{"compound": "ordered ZnSe₀.₈₇₅Te₀.₁₂₅", "space_group": "#160", "system": "-1.5% uniaxial strain along [0001]", "method": "Stillinger-Weber (force field)", "strain energy [meV atom⁻¹]": 1.325, "axial stress under uniaxial loading (tensile positive) [GPa]": -1.194}
{"compound": "Heusler TiFe2Sn", "space_group": "Fm-3m", "method": "GGA-PBEsol", "DOS near E_F (about ±0.2 eV) [states/eV per atom]": 0.267, "mean Fermi speed [10⁵ m/s]": 1.546}
{"compound": "CsCl-type NiAl", "method": "GGA-PBEsol", "cell volume per atom [A^3/atom]": 11.7, "experiment": "volume = 11.96 Å³/atom (diffraction)"}
{"compound": "Sr₂ScTaO₆", "space_group": "#38", "method": "GGA-PBEsol", "Voigt–Reuss–Hill shear modulus [GPa]": 76.80, "Hill Young's modulus E_H [GPa]": 198.0, "polycrystalline Poisson's ratio ν (Hill average)": 0.289, "longitudinal sound speed in the polycrystalline material [km/s]": 6.439, "isotropic aggregate V_S [km/s]": 3.507}
{"compound": "Ca₄HfN₄", "space_group": "#2", "system": "-1% biaxial strain in the (100) plane", "method": "GGA-PBEsol", "strain energy [meV atom⁻¹]": 1.814, "half-trace of the in-plane stress tensor (compression negative) [GPa]": -1.658}
{"compound": "AlNbO₄", "space_group": "#65", "system": "+1% biaxial strain in the (001) plane", "method": "PET-OMat-S (machine-learned potential)", "strain energy [meV atom⁻¹]": 2.553, "half-trace of the in-plane stress tensor (compression negative) [GPa]": 3.718}
{"compound": "CuCo₃", "space_group": "#123", "method": "EAM (force field)", "lowest optical-branch frequency at the BZ center (negative for an imaginary mode) [1/cm]": 137.6}
{"compound": "TlMgLaMoO₆", "space_group": "#216", "method": "HSE06@PBE", "calculated bandgap energy [eV]": 2.20}
{"compound": "Mg2Zn3O5", "space_group": "R3m", "method": "SevenNet-0 (machine-learned potential)", "Voigt–Reuss–Hill shear modulus [GPa]": 40.62, "Hill Young's modulus E_H [GPa]": 109.7, "C11 [GPa]": 196.4, "C12 [GPa]": 93.79, "C13 [GPa]": 77.39, "C33 [GPa]": 210.7}
{"compound": "ordered Mg₀.₃₇₅Zn₀.₆₂₅O", "space_group": "#6", "system": "-1% biaxial strain in the (001) plane", "method": "rigid-ion Morse (force field)", "cell volume per atom [A^3/atom]": 12.3}
{"compound": "Cs₂Te₃", "space_group": "#36", "method": "r²SCAN", "cell volume per atom [A^3/atom]": 46.7}
{"compound": "LaLuAl₂O₆", "space_group": "#164", "system": "at 9 GPa", "method": "GGA-PBEsol", "calculated bandgap energy [eV]": 3.43}
{"compound": "AuSO₃", "space_group": "#11", "method": "PBE+D3(BJ)", "remark": "doubtful", "∠(a, c) of the conventional cell [degrees]": 92.48}
{"compound": "PtPdGe₂", "space_group": "#26", "system": "on the lattice of PtNiGe2", "method": "GGA-PBE", "avg. NN distance r_NN [Å]": 2.471, "average distance from the Pd site to its 6 nearest neighbors [Å]": 2.534}
{"compound": "β-quartz SiO₂", "system": "-0.75% biaxial strain in the (10-10) plane", "method": "HSE06@PBE", "calculated bandgap energy [eV]": 7.48, "experiment": "unstrained SiO2 (phase not stated): band gap = 9.0 eV (indirect)"}
{"compound": "SrMnO₃", "space_group": "#194", "method": "HSE", "calculated bandgap energy [eV]": 2.70, "experiment": "SrMnO3 (4H hexagonal perovskite, P63/mmc): band gap = 2.5 eV (film, UV-Vis transmission)"}
{"compound": "Ba₂PbTiO₆", "space_group": "#99", "method": "GGA-PBE", "bulk modulus B_0 [GPa]": 103}
{"compound": "Tl6SiGeF14", "space_group": "Cmmm", "method": "HSE06@PBE", "calculated bandgap energy [eV]": 4.66}
{"compound": "1T-PtSe₂", "space_group": "#164", "system": "at 2 GPa", "method": "GGA-PBEsol", "DOS near E_F (about ±0.2 eV) [states/eV per atom]": 0.251}
{"compound": "Li2ThN2", "space_group": "P-3", "system": "at 9 GPa", "method": "r²SCAN", "volumetric strain [%]": -6.534}
{"compound": "KMnS₂", "space_group": "#15", "system": "-0.8% uniaxial strain along [100]", "method": "SevenNet-l3i5 (machine-learned potential)", "cell volume per atom [A^3/atom]": 23.9}
{"compound": "YFeCu", "space_group": "#74", "method": "GGA-PBE", "remark": "doubtful", "DOS near E_F (about ±0.2 eV) [states/eV per atom]": 1.198}
{"compound": "K2TaNbO6", "space_group": "P4/mmm", "system": "+5.4% shear strain between [001] and [100]", "method": "LDA", "strain energy [meV atom⁻¹]": 11.06, "τ [GPa]": 5.353}
{"compound": "alpha-Bi2SeO5", "space_group": "Aem2", "system": "-3% biaxial strain in the (100) plane", "method": "PET-OMat-S+D3(BJ) (machine-learned potential)", "cell volume per atom [A^3/atom]": 15.5, "experiment": "unstrained Bi2SeO5 (Aem2): volume = 15.91 Å³/atom (293 K, diffraction)"}
{"compound": "ordered Mo₀.₅W₀.₅Te₂", "space_group": "#164", "method": "rev-vdW-DF2", "ρ [g/cm³]": 8.527, "avg. NN distance r_NN [Å]": 2.741, "a-axis lattice constant [Å]": 3.549, "c [Å]": 28.21, "average distance from the Te site to its 3 nearest neighbors [Å]": 2.741}
{"compound": "La₂YLuO₆", "space_group": "#6", "system": "+1.5% uniaxial strain along [100]", "method": "MACE-MPA-0 (machine-learned potential)", "cell volume per atom [A^3/atom]": 15.0}
{"compound": "rutile NiF₂", "space_group": "#136", "method": "PBEsol+U", "cell volume per atom [A^3/atom]": 11.1, "experiment": "volume = 11.11 Å³/atom (diffraction)"}
{"compound": "BiPCr₂O₆", "space_group": "#146", "method": "r²SCAN", "remark": "not the ground state", "maximum site-projected spin moment [μ_B]": 2.840}
{"compound": "Al₃PAsSb", "space_group": "#156", "method": "GGA-PBEsol", "CBM effective mass [m_0]": 0.33}
{"compound": "YMnAl", "space_group": "#129", "method": "GGA-PBEsol", "lowest optical-branch frequency at the BZ center (negative for an imaginary mode) [1/cm]": 105.4}
{"compound": "ordered Mg₀.₅Zn₀.₅S₀.₂₅Se₀.₇₅", "space_group": "#6", "method": "r²SCAN", "average distance from the Mg site to its 4 nearest neighbors [Å]": 2.509}
{"compound": "ordered Sn₀.₅Si₀.₂₅Ge₀.₂₅Te₂", "space_group": "#44", "method": "GGA-PBEsol", "ΔH_f [eV/atom]": 0.10}